tetragonal Tl₂HSI in P4mm | r²SCAN+SOC | computed electronic band gap 1.32 eV
Gd2BiO2 in I4/mmm, +1% uniaxial strain along [001], other dimensions held | HSE06 | computed electronic band gap 0.00 eV
orthorhombic SnPbSi₂O₈ in Cmm2 | AM05 | computed electronic band gap 0.86 eV
tetragonal TaAu₂Cu in P4/mmm | mBEEF | computed electronic band gap 0.00 eV
hexagonal ZnTe in P6₃mc | LDA | computed electronic band gap 1.02 eV; vs measured: ZnTe (sphalerite, F-43m): band gap = 2.2 eV
tetragonal MgZn₂O₃ in I-4m2, at 8 GPa | DD-RSH-CAM | computed electronic band gap 4.92 eV; vs measured: MgZn2O3 (alloy, P63mc): band gap = 3.99 eV (film, optical transmission)
tetragonal WIr₂Cu in I4/mmm | LDA | computed electronic band gap 0.00 eV
Pt5Rh in P4/mmm | HSEsol | computed electronic band gap 0.00 eV
rhombohedral ZrAs in R3m | OFR2 | computed electronic band gap 0.00 eV; vs measured: ZrAs (P63/mmc): band gap = 0 eV (metallic, no gap)
monoclinic Sn₂Ge₂S₃Se in Cm, +2% biaxial strain in the (001) plane, other dimensions held | r²SCAN (remark: doubtful: it relaxed to a cell whose proportions differ from the given one's by over 8%) | computed electronic band gap 0.55 eV
GeS2 in P21 | DD-PBE0 | computed electronic band gap 3.20 eV; vs measured: GeS2 (amorphous): optical gap = 3.07 eV (298 K, Tauc gap)
rhombohedral Al₂PAs in R3m, +2.25% biaxial strain in the (0001) plane, other dimensions held | HSE06 | computed electronic band gap 2.16 eV
KNaLi2S2 in P4mm | DD-RSH-CAM | computed electronic band gap 4.66 eV
monoclinic Ta₁₀VMo in C2/m | r²SCAN | computed electronic band gap 0.00 eV
monoclinic Cs₂AcLaTeS₃ in Pm | PBEsol0 | computed electronic band gap 3.32 eV
hexagonal Hf₂SiO in P6₃/mmc | LDA | computed electronic band gap 0.00 eV
rhombohedral Ta₂NbMo₃ in R-3m | r²SCAN | computed electronic band gap 0.00 eV
cubic LiTiRhGe in F-43m, on the lattice of LiHfRhGe | MS2 | computed electronic band gap 1.27 eV
CsCl-type LaZn in Pm-3m | HSE06 | computed electronic band gap 0.00 eV; vs measured: band gap = 0 eV (B2, a metal, no gap)
Cu2ScInW4O16 in C2 | HSE06 | computed electronic band gap 2.26 eV
tetragonal Cu₂CrS₄ in P-42m, -1% biaxial strain in the (001) plane | HSE06 | computed electronic band gap 1.12 eV
Al3GaN4 in Cm | GGA-PBEsol | computed electronic band gap 3.46 eV; vs measured: Al0.75Ga0.25N (alloy, wurtzite, P63mc): band gap = 5.25 eV (film, 300 K, deep-UV photoluminescence)
tetragonal PbTiO₃ in P4mm | HSE06 | computed electronic band gap 3.21 eV
orthorhombic TiIr in Cmcm | PBEsol+DMFT | computed electronic band gap 0.00 eV; vs measured: TiIr (phase not stated): band gap = 0 eV (a metal, no gap)
cubic V₄Co₄SiGe₃ in P-43m, at 8 GPa | revM11 | computed electronic band gap 5.88 eV
rhombohedral SrB₂SiO₆ in R-3 | GGA-PBEsol | computed electronic band gap 5.58 eV
cubic Zr₃Ag in Pm-3n, on the lattice of Zr3Zn | r²SCAN | computed electronic band gap 0.00 eV
Ag4Pt2GaSi in P-6m2 | HISS | computed electronic band gap 0.00 eV
cubic HgPb₃S₄ in P-43m | HSE06 | computed electronic band gap 0.67 eV
orthorhombic Cd₂Hg₂S₃Se in Amm2 | PBE0-1/3+SOC | computed electronic band gap 2.16 eV
orthorhombic Mg₃V₂O₈ in Cmce, +2.4% uniaxial strain along [001] | mBEEF | computed electronic band gap 3.66 eV; vs measured: unstrained Mg3V2O8 (Cmce): optical gap = 3.85 eV (fundamental absorption boundary, optical absorption)
monoclinic SnSi₄C₃Ge₂ in Cm | HSE06 | computed electronic band gap 0.00 eV